1. CsAgC4Cl2 (P21/m): r²SCAN+rVV10 volume 18.5 Å³/atom
2. KRu4O8 (I4/m): r2SCAN volume 11.8 Å³/atom [experiment: volume = 11.75 Å³/atom (diffraction)]
3. BaFe4S5 (Imma, orthorhombic): r²SCAN+rVV10 volume 21.0 Å³/atom
4. Li2SrCu2N2 (I41/amd, tetragonal): r2SCAN volume 13.4 Å³/atom
5. Cs2Si2S5 (P21/m): HSEsol volume 33.5 Å³/atom
6. YC2 (P42/mnm, tetragonal): PBE volume 15.4 Å³/atom [experiment: YC2 (I4/mmm): volume = 13.95 Å³/atom (diffraction)]
7. SmTlPb2 (P4/mmm, tetragonal): r2SCAN volume 28.5 Å³/atom
8. SrCaBrClF2 (P4mm, tetragonal): r²SCAN+rVV10 volume 19.2 Å³/atom
9. HgIn2SiTe4 (I-42m): HSE06 volume 31.6 Å³/atom
10. LuCoSi (P-62m, hexagonal): r2SCAN volume 16.2 Å³/atom
11. Cs2FeSnF6 (Immm, orthorhombic): r²SCAN+U volume 18.1 Å³/atom
12. Li2MgHfO4 (P2/m): r2SCAN volume 10.0 Å³/atom